Compound  Symmetry  Case  experimental value  Theory  Remark  Calculated E_gap [eV]
trigonal GeC  P3m1  -4.5% biaxial strain in the (0001) plane  -  DFT-r2SCAN  -  2.05
P  -  isolated sheet  -  PBE+D3  -  0.89
Na2CO3  C2/m  +1% uniaxial strain along [001]  -  HSE06@PBE  -  5.86
rhombohedral Ni4GeSi3  R3  +1.2% biaxial strain in the (0001) plane  -  DFT (LDA)  -  0.00
orthorhombic Sc3AlN4  Cmmm  +2% uniaxial strain along [001]  -  DFT-HSE06  -  1.20
rhombohedral InAlO3  R3  +1.5% biaxial strain in the (0001) plane  -  HSE06@PBE  -  3.80
orthorhombic CoPd3Ni2  Amm2  +3% biaxial strain in the (001) plane, other dimensions held  -  DFT-PBE  -  0.00
Sr2ZrRuO6  I4/m  -4.5% biaxial strain in the (001) plane  -  DFT-HSE06  doubtful: the run may have ended in a false, metastable or unconverged electronic or spin state  0.00
hexagonal CdC6  P6/mmm  -  -  mBJ  doubtful: the gap is so narrow that the bands may be crossed or inverted  0.07
orthorhombic Ag3Ga3Sn2  Pmm2  at 2 GPa  -  DFT-PBE  -  0.00
spinel MgGa2O4  Fd-3m  +3% biaxial strain in the (001) plane  -  PBE0@PBE  -  5.73
ferberite (FeWO4)  -  spins ferromagnetic  -  LAK  -  0.00
MoSSe  P-6m2  +2.25% shear strain between [1-100] and [0001]  MoSSe (P3m1): optical gap 1.68 eV (film, 1 layer, photoluminescence)  DFT-HSE06  -  1.09
BaRu2P2  I4/mmm  -  -  revPBE  -  0.00
2H-LiNbS2  -  -2.4% uniaxial strain along [11-20]  -  GW (G0W0 from PBE)  -  1.08
tetragonal Zn2SSe  P-4m2  +2.4% uniaxial strain along [001], other dimensions held  -  DFT (LDA)  -  1.39
tetragonal Sr2SnZrS2O4  I4/m  -  -  HSE06@PBE  -  4.30
tetragonal LiCaGaP2  I-4m2  -  -  DFT-r2SCAN  -  0.81
B2 NiMn  Pm-3m  +3% shear strain between [001] and [110]  unstrained NiMn (L1_0, P4/mmm): band gap 0 eV (a metal, no gap)  rSCAN  -  0.00
tetragonal Ba2ZrPbO6  P4/mmm  -1% biaxial strain in the (110) plane  -  HSE06@PBE  doubtful: the step to a band edge, which was taken from another method's bands, may not hold here  2.79
orthorhombic Cd3Pb5O8  Imm2  -  -  DFT-HSE06  -  2.31
tetragonal BaPbSn2O6  P4/mmm  +3.6% shear strain between [110] and [001]  -  B3LYP  -  3.19
rhombohedral Zn5S3Se2  R3m  at 3 GPa  -  DFT-HSE06  -  2.90
tetragonal BaMnAu2  P4/mmm  -  -  DFT-PBE  -  0.00
rutile TaO2  P42/mnm  -  TaO2 (P42/mnm): band gap 0.3 eV (film, spectroscopic ellipsometry)  DFT-PBEsol  -  0.00
Bi2MnFeO6  R3  +3% biaxial strain in the (0001) plane  -  DFT (LDA)  -  0.00
trigonal Mo2Se3Te  P3m1  -2.25% biaxial strain in the (0001) plane, other dimensions held  Mo2Se3Te (alloy, P63/mmc): optical gap 1.42 eV (1 layer, photoluminescence peak)  HSE06@PBE  -  1.01
cubic Tl3TaSe4  I-43m  -  -  DFT-HSE06  -  2.96
Zr3Cu4Ge2  P-62m  -  -  DFT-PBEsol  -  0.00
tetragonal YNbO4  P-4m2  -  YNbO4 (C2/c): band gap 4.4 eV (transmittance)  GW (G0W0 from PBE)  -  2.77
SnC8Si  P1  P1 order with 60% unlike pairs  -  HSEsol  -  1.44
tetragonal Cu4CoPtNi2  P4/mmm  -  -  vdW-DF  -  0.00